DFT results

## Mo2 Ta1 in Cmcm
EAM (force field) results
remark: without LO-TO splitting
ω_max(Γ): 244 cm⁻¹

## Pb3 S4 Sr1 in R-3m
mBEEF results
average volume per atom: 27.2 A^3/atom

## Cu1 Fe1 N1 in P4/nmm
DFT (r2SCAN) results
average volume per atom: 10.3 A^3/atom

## Ca1 F1 Mg1 O4 P1 in C2/c, applied [100]–[010] shear of +1.12%
revM11 results
theoretical smallest direct gap: 13.54 eV

## Al5PAs2Sb2 in Imm2
DFT (r2SCAN) results
reciprocal of the direction-averaged inverse hole effective mass: 0.351 m0

## half-Heusler HfIrBi
DFT-LDA results
formation enthalpy: -0.63 eV per atom

## Cu2In2Sn in P-3m1, on the lattice of Rh2In2Sn
LDA (VWN) results
theoretical electronic band gap: 0.00 eV

## S2 Se4 Sn1 Zr2 in C2
HSE06+D3(BJ) results
remark: without LO-TO splitting
ω_max(Γ): 318 cm⁻¹

## Ag1 Ca1 Eu1 Mg1 in F-43m
SOGGA results
remark: not the ground state
average volume per atom: 26.9 A^3/atom

## Ag3 Cr1 Se4 in P-43m
DFT-LDA results
remark: doubtful
formation enthalpy: -0.02 eV per atom

## Ca1 Sb1 Sc1 in P4/nmm
PET-OMat-S (machine-learned potential) results
remark: without LO-TO splitting
ω_max(Γ): 227 cm⁻¹

## Nb1 S1 Se3 W1 in P3m1, (0001) in-plane biaxial strain of +1.6%
r2SCAN+D3(BJ) results
perpendicular strain ε⊥ along the (0001) normal: -0.490 %

## O3 Sn1 Ti1 in R-3m, lattice fixed to that of ZnTiO3
HISS results
remark: doubtful: a control may not isolate what it is meant to, or may not be quite as described
theoretical smallest direct gap: 1.625 eV

## B1 Cl1 Se1 in Amm2, +2% strain applied along the [010] axis
HSE06+D3 results
theoretical electronic band gap: 2.97 eV

## Ba2 Co1 Ga1 in R3m, +1% strain applied along the [11-20] axis
DFT (r2SCAN) results
lattice parameter along the a axis: 4.276 Å
c-axis length: 26.78 Å
density: 4.697 g cm⁻³
mean distance to the closest neighbouring atom: 2.871 Å
minimum first-shell distance around Co: 2.468 Å
longest Co–X distance (X = first-shell neighbor): 2.486 Å

## Ba2 Ga4 In1 Mg1 Zn2 in C222
r2SCAN+D3(BJ) results
average volume per atom: 23.2 A^3/atom

## Al1 F5 K2 in P4/mmm
DFT (PBEsol) results
total (electronic + ionic) dielectric constant: 6.1

## P1 Se2 in C2
optPBE-vdW results
average volume per atom: 27.9 A^3/atom

## ordered Cu2CdSi0.5Ge0.5S4 in Pm
hybrid DFT (HSE06) results
lowest optical phonon frequency at Γ (imaginary shown as negative): 52.81 cm⁻¹

## As1 B2 Sb1 in R3m, -1.5% strain applied along the [1-100] axis
GW (G0W0@HSE06) results
theoretical electronic band gap: 1.13 eV

## Ga5 Zn1 Zr2 in Cmmm
DFT (PBEsol) results
θD^el: 408.9 K

## orthorhombic SiS2, -1.5% strain applied along the [100] axis
optPBE-vdW results
average volume per atom: 25.4 A^3/atom
measured: unstrained SiS2 (Ibam): volume = 24.96 Å³/atom (diffraction)

## Sr2AuAs in R-3m
hybrid DFT (HSE06) results
theoretical smallest direct gap: 0.989 eV
reciprocal of the direction-averaged inverse hole effective mass: 0.661 m0

## Mg1 O6 Sn2 W1 in R3
DFT-LDA results
remark: doubtful: it includes the strain energy of another functional's geometry
formation enthalpy: -2.23 eV per atom